DFT results

1. wurtzite cadmium telluride: Stillinger-Weber (force field) bulk modulus 43 GPa; vs measured: CdTe (zincblende, F-43m): bulk modulus = 42.4 GPa
2. α-Sn (Fd-3m): DFT-PBE bulk modulus 36 GPa; vs measured: bulk modulus = 43 GPa (diamond cubic (alpha))
3. ZrSSe (P3m1): rev-vdW-DF2 bulk modulus 35 GPa
4. CsCl-type iron monoaluminide: DFT-PBEsol bulk modulus 191 GPa; vs measured: bulk modulus = 152 GPa
5. WRu3 (Pm-3m), on the lattice of NbRu3: DFT-PBE bulk modulus 281 GPa
6. CdNi2Si (P63/mmc): SevenNet-l3i5 (machine-learned potential) bulk modulus 114 GPa
7. IrCoAl2 (P4/mmm): SevenNet-l3i5 (machine-learned potential) bulk modulus 216 GPa
8. Fe3GaC (Pm-3m): DFT-PBEsol bulk modulus 251 GPa